At the HISS level, Si(O) in cubic antiperovskite Ca₃GeO (1 in 8) (remark: doubtful: the moment doesn't fit the electron count, so bands are partly filled on this k-mesh) shows a calculated max. energy gap near E_F of 0.457 eV, a calculated energy of the lowest unoccupied state relative to the highest occupied state of 0.000 eV, a M_tot per cell of 1.25 Bohr magnetons and a largest on-site spin moment of 0.363 Bohr magnetons. In the lab, Ca3GeO (Imma) shows an optical gap of 0.8 eV (from a Tauc plot for a direct gap, at room temperature, by diffuse reflectance, on a pressed powder). According to rMGGAC, indium(II) sulfide (Pnnm, #58) has a calculated max. energy gap near E_F of 2.158 eV and a calculated energy of the lowest unoccupied state relative to the highest occupied state of 2.158 eV. As measured, it has a band gap of 2.07 eV (β, orthorhombic, indirect). At the DFT (PBEsol) level, Zr(Ca) in brownmillerite-type C2A (1 in 8) shows a calculated max. energy gap near E_F of 2.864 eV and a calculated energy of the lowest unoccupied state relative to the highest occupied state of 0.000 eV. At the HSE06 hybrid DFT level, Bi(Sr)[0] in Sr₂LuBiO₆ (C2/m, #12) (30-atom cell) (remark: doubtful) shows a calculated max. energy gap near E_F of 2.046 eV. According to r2SCAN meta-GGA, Lu2Te3 (Fddd) has a calculated max. energy gap near E_F of 0.931 eV and a calculated energy of the lowest unoccupied state relative to the highest occupied state of 0.931 eV. According to r²SCAN+rVV10, Co substituting for Si (site 1 of 3) in open-framework Si (Si24) (Cmcm) (1 in 60) has a calculated max. energy gap near E_F of 0.273 eV and a calculated energy of the lowest unoccupied state relative to the highest occupied state of 0.273 eV. In the lab, undoped Si (Cmcm) shows a band gap of 1.29 eV (powder, optical absorption edge). According to DD-RSH-CAM, Cl(S) (7-fold site) in Na₂PtS₂ (Cmc2₁, #36) (1 in 12) (remark: doubtful: a hybrid seldom loses a moment, so this one has probably kept a false state from its start) has a calculated max. energy gap near E_F of 2.012 eV, a calculated energy of the lowest unoccupied state relative to the highest occupied state of 0.000 eV, a M_tot per cell of 0.000 Bohr magnetons and a largest on-site spin moment of 0.000 Bohr magnetons. According to RS-DDH, Rb₂PdF₂Cl₂ (Cmmm, #65) has a calculated max. energy gap near E_F of 5.527 eV and a calculated energy of the lowest unoccupied state relative to the highest occupied state of 5.527 eV. At the LDA+U level, Ga(Ni) (4-fold site) in Ni₂Mo₃O₈ (P6₃mc, #186) (1 in 4) (remark: doubtful: the moment doesn't fit the electron count, so bands are partly filled on this k-mesh) shows a calculated max. energy gap near E_F of 1.506 eV and a calculated energy of the lowest unoccupied state relative to the highest occupied state of 0.000 eV. Experimentally, undoped Ni2Mo3O8 (polar hexagonal A2Mo3O8 (kamiokite type), P63mc) has a band gap of 1.7 eV (single crystal, optical transmittance). According to evGW0@PBEsol, V(O)[0] in AgNCO (P2₁/m, #11) (32-atom cell) has a calculated max. energy gap near E_F of 4.030 eV and a calculated energy of the lowest unoccupied state relative to the highest occupied state of 4.030 eV. According to r2SCAN meta-GGA, Sr₃GeO (Imma, #74) has a calculated max. energy gap near E_F of 0.450 eV and a calculated energy of the lowest unoccupied state relative to the highest occupied state of 0.450 eV. According to r²SCAN+D3(BJ)-ATM, Cd substituting for Sn in ilmenite-type ZnSnO3 (R-3) (12.5% Cd) has a calculated max. energy gap near E_F of 1.736 eV and a calculated energy of the lowest unoccupied state relative to the highest occupied state of 0.299 eV. As measured, undoped ZnSnO3 (R-3) has an optical gap of 3.7 eV (at an unstated temperature, by optical absorption).